- palladium diphosphide in C2/c: PET-OMat-S (machine-learned potential) volume 17.1 Å³ per atom
- NbTaCSi in R3m, under 2.5 GPa pressure: DFT (PBEsol) volume 13.7 Å³ per atom
- FeCoNi in I4mm, under 8 GPa pressure: MEAM (force field) volume 10.9 Å³ per atom
- NaCl-type tin monoselenide: DFT (LDA) volume 25.6 Å³ per atom [measured: volume 27.27 Å³/atom (diffraction)]
- lithium magnesium phosphate in Pnma: SevenNet-0 (machine-learned potential) volume 10.4 Å³ per atom [measured: volume 10.05 Å³/atom (diffraction)]
- WN in P63/mmc: DFT (r2SCAN) volume 10.1 Å³ per atom [measured: WN (P-6m2): volume 10.23 Å³/atom (diffraction)]
- ScNiSi in Pnma: DFT (PBE) volume 14.9 Å³ per atom [measured: volume 14.81 Å³/atom (diffraction)]
- MgCdS2 in P3m1, +3% uniaxial strain along [11-20]: BLYP volume 26.2 Å³ per atom
- AlSc2N3 in C2/m: DFT (PBE) volume 10.5 Å³ per atom
- NiAuAg6In4 in Cm: PET-OMAD-S (machine-learned potential) volume 17.6 Å³ per atom
- HfSi2N3 in I4/mmm: DFT (PBEsol) volume 10.4 Å³ per atom
- IrCo2Cu2Al10 in P4mm, +3% biaxial strain in the (001) plane: PET-OMAD-S (machine-learned potential) volume 16.2 Å³ per atom
- Cr6BSnSi in P-6: BLYP volume 13.0 Å³ per atom
- AgCuSnSe3 in Cm, +1.5% uniaxial strain along [100]: PBE+D3 volume 25.6 Å³ per atom
- D022 TiAl3 in I4/mmm: DFT (r2SCAN) volume 15.6 Å³ per atom
- CoNi3O4 in Cmmm, uniaxially strained by +1% along [001]: PET-OMat-S (machine-learned potential) volume 9.6 Å³ per atom
- AlB4N4P in R3m, -0.75% (0001) biaxial strain: MACE-MPA-0 (machine-learned potential) volume 7.9 Å³ per atom
- W2MoSi4Ge2 in C2, -1.2% (001) biaxial strain: PET-OMAD-S (machine-learned potential) volume 13.6 Å³ per atom
- Mg2HfSiO6 in R3: r2SCAN+D3(BJ) volume 9.8 Å³ per atom
- Mg4Ag3Au in Im-3m, -0.75% biaxial strain in the (001) plane: EAM (force field) volume 19.5 Å³ per atom
- LaPb2TaO6 in Amm2: SevenNet-l3i5 (machine-learned potential) volume 18.7 Å³ per atom
- Si5C3 in P-43m, +1.5% (001) biaxial strain: PET-OMat-S (machine-learned potential) volume 13.0 Å³ per atom
- BaY2Zr in P-6m2, +1% uniaxial strain along [1-100]: PET-MAD-S 1.6 (machine-learned potential) volume 34.2 Å³ per atom
- Heusler Ni2MnIn, -0.8% (001) biaxial strain: PET-OMat-S (machine-learned potential) volume 13.8 Å³ per atom [measured: unstrained Ni2MnIn (Fm-3m): volume 13.96 Å³/atom (diffraction)]